r²SCAN run on rhombohedral AlNiO3 (aluminum nickel oxide) (R3c, #161) finished: average volume per atom = 8.7 Å3/atom
HSE run on orthorhombic YGaO3 (yttrium gallium oxide) (Imma, #74) finished: average volume per atom = 11.0 Å3/atom
r²SCAN run on tetragonal Zn-Ta-In compound ZnTa4In5 (P4/mmm, #123) finished: average volume per atom = 19.5 Å3/atom
r²SCAN run on monoclinic CaMgY2O8 (calcium magnesium yttrium oxide) (Cm, #8) finished: average volume per atom = 12.8 Å3/atom
SevenNet-0 (machine-learned potential) run on orthorhombic BeCu2SiSe4 (Fmm2, #42) finished: average volume per atom = 20.1 Å3/atom
HSE run on tetragonal Hf5Se4 (hafnium selenide) (I4/m, #87) finished: average volume per atom = 21.2 Å3/atom
MACE-MPA-0 (machine-learned potential) run on monoclinic BaTa2Se2S4 (Cm, #8), at 2 GPa finished: average volume per atom = 26.9 Å3/atom
GGA-PBEsol run on rhombohedral Zr-Ir-Ru compound Zr2IrRu3 (R-3m, #166), (0001) biaxial strain, ε = -0.75% finished: average volume per atom = 16.0 Å3/atom
GGA-PBEsol run on tetragonal LuGaH4F2 (I4/mmm, #139) finished: average volume per atom = 14.6 Å3/atom
HSE run on trigonal Zr3TiAs4 (zirconium titanium arsenide) (P3m1, #156), at 2.5 GPa finished: average volume per atom = 19.0 Å3/atom
HISS run on Ba6Bi3N2 (I4/mmm), -2% uniaxial strain along [110] (remark: doubtful: it relaxed to a cell whose proportions differ from the given one's by over 8%) finished: average volume per atom = 37.0 Å3/atom
r²SCAN0 run on tetragonal Bi2O2Se (I4/mmm, #139) finished: average volume per atom = 18.2 Å3/atom [observed: volume 18.49 Å³/atom (diffraction)]
PET-MAD-S 1.6 (machine-learned potential) run on cubic Cd3ZnSe4 (cadmium zinc selenide) (P-43m, #215) finished: average volume per atom = 27.2 Å3/atom
r²SCAN run on cubic Ti4Co3IrP4 (titanium cobalt iridium phosphide) (P-43m, #215) finished: average volume per atom = 14.0 Å3/atom
rev-vdW-DF2 run on trigonal MoW2S8 (molybdenum tungsten sulfide) (P-3m1, #164) finished: average volume per atom = 21.9 Å3/atom
HSE run on tetragonal SrAgTeI (P4/nmm, #129) finished: average volume per atom = 32.5 Å3/atom